[PBE] In3NAs2 (Imm2), (100) surface, 6.0 Å film: electron affinity = 4.29 eV
[HSE06] boron nitride (P-6m2, No. 187), free-standing 2D crystal, 1 layer: theoretical electronic band gap = 5.62 eV; vs measured: BN (P-6m2): optical gap = 5.83 eV (film, 1 layer, UV-vis absorption)
[revPBE] Li2Na2S3Se (P3m1, No. 156): directionally averaged hole effective mass (harmonic mean) = 1.550 m₀
[PBE] In2Zn (I4/mcm, No. 140): density of states N(E) averaged over approximately E_F ± 0.2 eV = 0.399 states/eV per atom
[LDA] (110) ClCsITl surface (P4mm, No. 99), 10.2 Å film: IP = 5.11 eV
[PET-OMat-S (machine-learned potential)] (100) gamma′-AlCu3 surface, 8.5 Å film: surface energy per unit area = 1.38 J/m2
[revPBE] D022 TaAl3 (I4/mmm): density of states N(E) averaged over approximately E_F ± 0.4 eV = 0.191 states/eV per atom
[PBE+D3] GaAlAsBi (R3m), neutral Ga-on-As antisite, 28-atom cell: density of states N(E) averaged over approximately E_F ± 0.4 eV = 0.209 states/eV per atom